NaTlRuCl6 [#5] | r2SCAN+rVV10 | volume 26.6 Å³ per atom
CoSn2 [C2/m] | r²SCAN | volume 20.4 Å³ per atom [observed: CoSn2 (I4/mcm): volume = 18.42 Å³/atom (diffraction)]